{"formula": "Cs2Cu2Cl3Br3", "sg": "Cm", "case": "+0.8% uniaxial strain along [010]", "xc": "LDA", "net magnetization [μB/atom]": 0.0}
{"formula": "VSnS4", "sg": "P-3m1, no. 164", "xc": "PBE+rVV10L", "net magnetization [μB/atom]": 0.2}
{"formula": "Fe3Pt2Ni3", "sg": "Pmmm, no. 47", "case": "shear strain of +4.5% between the [100] and [010] directions", "xc": "PBE", "net magnetization [μB/atom]": 1.4}
{"formula": "tetragonal CuMnAs", "xc": "PBEsol", "net magnetization [μB/atom]": 0.0}
{"formula": "K2Ag3FeO4", "sg": "Ibam", "xc": "PBE+U", "net magnetization [μB/atom]": 0.0}
{"formula": "RhCo", "sg": "P3m1, no. 156", "case": "under biaxial strain of +2.4% in the (0001) plane, other dimensions fixed", "xc": "PBE", "net magnetization [μB/atom]": 0.9}
{"formula": "vanadium dioxide (VO2)", "sg": "Fm-3m, no. 225", "xc": "PW91", "net magnetization [μB/atom]": 0.3}
{"formula": "iron platinum (FePt)", "sg": "Pm-3m, no. 221", "lab value": "FePt (P4/mmm): saturation moment per atom 1.7 μB (magnetization)", "xc": "r2SCAN", "remark": "not the ground state", "net magnetization [μB/atom]": 1.8}
{"formula": "BaCaFeNbO6", "sg": "F-43m, no. 216", "case": "lattice fixed to that of SrCaFeNbO6", "xc": "LAK", "net magnetization [μB/atom]": 0.5}
{"formula": "Ge2V2O5", "sg": "P-3m1, no. 164", "xc": "LDA", "net magnetization [μB/atom]": 0.3}
{"formula": "Li4CoCuIn2", "sg": "R3m, no. 160", "xc": "LDA", "net magnetization [μB/atom]": 0.0}
{"formula": "CuAu-type NiPt", "lab value": "NiPt (disordered, Fm-3m): saturation moment per atom 0.25 μB (disordered, vibrating sample magnetometer)", "xc": "PBE", "net magnetization [μB/atom]": 0.6}
{"formula": "Ru2Co2Ni", "sg": "R3m, no. 160", "case": "lattice fixed to that of Fe2Co2Ni", "xc": "LDA (VWN)", "net magnetization [μB/atom]": 0.6}
{"formula": "NiCr2Se4", "sg": "Fd-3m, no. 227", "case": "ε_[001] = -1.5%, uniaxial", "xc": "PBE", "remark": "doubtful", "net magnetization [μB/atom]": 0.6}
{"formula": "VHfCN", "sg": "P4/mmm", "xc": "r2SCAN", "remark": "doubtful: the run may have ended in a false, metastable or unconverged electronic or spin state", "net magnetization [μB/atom]": 0.0}
{"formula": "VSnSe4", "case": "two-dimensional crystal, strained +0.75% along both in-plane axes", "xc": "PBE", "net magnetization [μB/atom]": 0.1}